Within HSE06, MgCd2S2Te (No. 156) ((0001) biaxial strain, ε = +4.5%) is found to have a computed Eg (direct) of 1.237 eV, a strain energy Es of 29.37 meV per atom and an avg. in-plane stress (+ = tension) of 3.601 GPa.
ordered Cd0.625Hg0.375S (No. 156) ((0001) biaxial strain, ε = -3%) was studied in r2SCAN50, where its computed Eg (direct) equals 3.633 eV.
Within HSE06, CsLiHgSe2 (No. 119) is found to have a computed Eg (direct) of 1.774 eV.
tetragonal PbTiO3 (P4mm) (+2% biaxial strain in the (110) plane) was studied in TPSSh, where its computed Eg (direct) equals 3.658 eV.
Ba2ZrTiO6 (No. 225) was studied in HSE06, where its computed Eg (direct) equals 3.904 eV.
Within PBEsol, Cu2HgTiSSe3 (No. 8) (applied [001]–[010] shear of +3%) is found to have a computed Eg (direct) of 0.295 eV.
When unstrained CdP2 (P43212) is measured, the band gap is 2.02 eV (single crystal, 293 K). Within r2SCAN50, α-cadmium diphosphide (uniaxial strain ∥ [010]: -0.5%) is found to have a computed Eg (direct) of 4.663 eV.
Within rev-vdW-DF2, BaSrHgSb2 (No. 36) (remark: doubtful: the gap is so narrow that the bands may be crossed or inverted) is found to have a computed Eg (direct) of 0.084 eV.
Within r²SCAN, LiTlZrF6 (No. 149) ((0001) biaxial strain, ε = +1.5%) is found to have a computed Eg (direct) of 6.087 eV.
Within HSE06, Cd2ZnSeTe2 (Cm) is found to have a computed Eg (direct) of 1.575 eV.
ordered CdS0.5Te0.5 (No. 115) (uniaxial strain ∥ [100]: +1.2%) was studied in HSE06, where its computed Eg (direct) equals 1.345 eV.
Within N12-SX, AgBSe2 (Cc) (at 8 GPa) is found to have a computed Eg (direct) of 0.839 eV.